formula	symmetry	system	observed	theory	result
columbite TiO₂	-	free holes	-	HSE06+SOC	Seebeck coefficient α for a doping density of 1e+18/cm³ at 600 K 742 μV/K; Seebeck coefficient α for a doping density of 1e+19/cm³ at 600 K 544 μV/K; Seebeck coefficient α for a doping density of 1e+20/cm³ at 600 K 350 μV/K; Seebeck coefficient α for a doping density of 1e+21/cm³ at 600 K 180 μV/K
rhombohedral Ga₂AlCrO₆	R3, No. 146	-	-	r2SCAN+U	square root of the c-axis mean-square displacement (MSD) of Ga at 298 K 0.061 angstrom; r.m.s. amplitude of thermal vibration of Ga transverse to the c-axis at T = 298 K 0.056 angstrom; square root of the c-axis mean-square displacement (MSD) of Al at 298 K 0.059 angstrom; r.m.s. amplitude of thermal vibration of Al transverse to the c-axis at T = 298 K 0.056 angstrom; square root of the c-axis mean-square displacement (MSD) of Cr at 298 K 0.053 angstrom; r.m.s. amplitude of thermal vibration of Cr transverse to the c-axis at T = 298 K 0.050 angstrom
rhombohedral Ca₃ZnMnO₆	R3̄c, No. 167	-	-	HSE06	ε_inf 4.16; optical refractive index 2.04; refractive index anisotropy (Δn) 0.119; normal-incidence reflectivity from ε∞ 0.117; high-frequency polarizability α∞ 15.6 Å³ per formula unit
monoclinic Ca₃P₂	C2/m, No. 12	at 600 K	-	r2SCAN+rVV10	median MFP of heat-carrying phonons 13 nm; median group velocity of heat-carrying phonons 3.4 km/s; median relaxation time of heat-carrying phonons 3.5 ps
Na14Cd2O9	P-3	-	-	r2SCAN	static εr 7
brushite (CaHPO₄·2H₂O)	-	-	volume 9.34 Å³/atom (4 K, diffraction)	r2SCAN+rVV10	average volume per atom 9 Å³/atom
cubic La₃Bi₅O₁₂	I4̄3m, No. 217	-	-	r2SCAN	average self-force constant of La 184 N/m; average self-force constant of Bi 267 N/m; average self-force constant of O 146 N/m
Zr3Ge	P42/n	Ge 3d core level, reference: germanium, in space group 227	-	r2SCAN	binding energy relative to the Fermi level 27.97 eV; BE shift -1.39 eV; initial-state term of the binding energy shift ΔEB -1.19 eV; screening correction to the initial-state core-level shift -0.21 eV